Calculated properties

Zn2SeTe in P3m1
functional: DFT (LDA)
Debye temperature (elastic): 252.5 K

Hf2Ni2GeSi3 in Pm
functional: DFT-PBE
mean density of states in a window of roughly ±0.2 eV centred on EF: 0.460 states/eV per atom

GaAl₃N₄ in Cm, Cm chemical order, 46% hetero-pairs
functional: SCAN
remark: doubtful: it includes the strain energy of another functional's geometry
formation energy: -1.44 eV per atom

SiH in P3̄m1, (0001)-plane biaxial strain: -1%
functional: PET-MAD-S 1.6+D3(BJ) (machine-learned potential)
lowest Γ-point phonon frequency excluding acoustic modes (imaginary reported as negative): 402.5 cm⁻¹

KScTi₂O₆ in Amm2, in the KScZr₂O₆ lattice
functional: DFT-r2SCAN
direction-averaged hole mass mh (harmonic mean): 1.793 m0

NaZnP in P4/nmm, ε_[001] = -3%, uniaxial
functional: DFT-PBEsol
remark: doubtful
mean high-frequency relative permittivity: 9.396

PdNiSi₂ in P4mm, at a pressure of 1.5 GPa
functional: PET-MAD-S 1.6 (machine-learned potential)
remark: without LO-TO splitting
maximum zone-center phonon frequency (no LO-TO splitting): 401 cm⁻¹

alpha-WB in I41/amd, +1.6% biaxial strain in the (001) plane
functional: SCAN
theoretical bandgap: 0.00 eV
expt.: unstrained WB (I41/amd): band gap 0 eV (a metal, no gap)

cubic antiperovskite Ca₃PbO
functional: DFT-PBEsol
V/N: 22.1 Å3/atom
expt.: volume 22.77 Å³/atom (diffraction)

LiSbO₂ in P3m1, at a pressure of 2 GPa
functional: PBE+D3(BJ)
remark: doubtful
lattice parameter c: 4.547 angstrom
shortest Sb–neighbor distance in the first coordination shell: 1.988 angstrom
longest Sb–neighbour distance in the first coordination sphere: 1.988 angstrom

FeCr₂S₄ in Fd3̄m, uniaxial [110] strain of +2.4%, laterally clamped
functional: DFT-HSE06
largest atomic spin magnetic moment: 3.280 μB
expt.: unstrained FeCr2S4 (Fd-3m): ordered moment 4.2 μB (powder, for Fe, neutron diffraction)

As₂Sb₂S₃Te₃ in Cm
functional: DFT-PBEsol
average As-site bond length (6 nearest neighbors): 2.831 angstrom

WCrS₂Se₂ in P3m1, [112̄0], [0001] shear strain component = +1.12%
functional: rev-vdW-DF2
ΔE vs. the undeformed cell: 0.133 meV per atom
τ_shear: 0.179 GPa

Ba₄Sb₂O in I4/mmm, in the Sr₄Sb₂O lattice
functional: DFT-PBE
nearest-neighbor distance averaged over all atoms: 2.864 angstrom
avg. 1NN shell distance (Ba site): 2.661 angstrom

ZrTiGe₂Si₂ in C2
functional: optB88-vdW
mean density of states in a window of roughly ±0.2 eV centred on EF: 0.363 states/eV per atom

Ta₃NbCo₈ in R3m, (0001)-plane biaxial strain: +1.5%
functional: DFT-PBE
a-axis lattice constant: 4.823 angstrom
lattice parameter c: 23.04 angstrom
density: 11.88 g/cm^3
nearest-neighbor distance averaged over all atoms: 2.499 angstrom
shortest Nb–neighbor distance in the first coordination shell: 2.756 angstrom
longest Nb–neighbour distance in the first coordination sphere: 2.922 angstrom

cubic SrVO₃, nonmagnetic calculation
functional: DFT-PBEsol
mean density of states in a window of roughly ±0.4 eV centred on EF: 0.327 states/eV per atom
energy relative to the solution obtained from ferromagnetic initial spins: 10.74 meV per V atom

HfPtSe₄ in C2/m, (100)-plane biaxial strain: -1.6%
functional: r²SCAN+D3(BJ)
a-axis lattice constant: 13.56 angstrom
cell length b: 3.661 angstrom
lattice parameter c: 6.102 angstrom
density: 8.224 g/cm^3
nearest-neighbor distance averaged over all atoms: 2.557 angstrom
shortest Pt–neighbor distance in the first coordination shell: 2.532 angstrom

Sr₃FeMoO₇ in I4mm
functional: CHGNet 0.3.0 (machine-learned potential)
V/N: 13.9 Å3/atom

FeCu₅Ga₃Sn in Cmcm
functional: DFT-PBE
magnetic moment: 0.29 μB/atom

Zn3SSeTe in Imm2
functional: MACE-MPA-0 (machine-learned potential)
formation energy: -0.63 eV per atom

Ga₃AlP₄ in Amm2, (001)-plane biaxial strain: -0.75%
functional: GW (G0W0@PBE)
theoretical minimum direct band gap: 2.182 eV

Hf₂SeTe₃ in Pm
functional: DFT-r2SCAN
V/N: 31.2 Å3/atom

Pb₂SbNbO₆ in Amm2
functional: DFT-PBE
direction-averaged hole mass mh (harmonic mean): 0.432 m0

K₃CrF₆ in Fm3̄m
functional: DFT-PBEsol
remark: doubtful
electron effective mass: 2.60 m0

WC-type CrC in P-6m2
functional: MACE-MPA-0 (machine-learned potential)
remark: without LO-TO splitting
maximum zone-center phonon frequency (no LO-TO splitting): 411 cm⁻¹

SnNbH₄ in R3̄m, in the TiNbH₄ lattice
functional: DFT-PBEsol
theoretical bandgap: 0.00 eV

Ag₂TaNbO₆ in R3̄
functional: DFT-PBEsol
electron effective mass: 0.44 m0

Al3As2Sb in I-4m2
functional: DFT-PBEsol
direction-averaged hole mass mh (harmonic mean): 0.207 m0
G_VRH: 34.91 GPa
Young's modulus (Voigt–Reuss–Hill average): 88.81 GPa
elastic modulus C11: 118.8 GPa
elastic modulus C12: 27.58 GPa

ZnGeN₂ in P3m1
functional: PBE+D3(BJ)
V/N: 11.8 Å3/atom
expt.: ZnGeN2 (Pna21): volume 11.40 Å³/atom (diffraction)

FeNO₄ in Cmcm
functional: DFT-r2SCAN
theoretical k-mesh bandgap (can be wider than the actual bandgap, values under 0.1 eV given as 0): 0.83 eV

In₂Ga₃Sb₅ in C2
functional: r²SCAN+SOC
remark: without LO-TO splitting
maximum zone-center phonon frequency (no LO-TO splitting): 212 cm⁻¹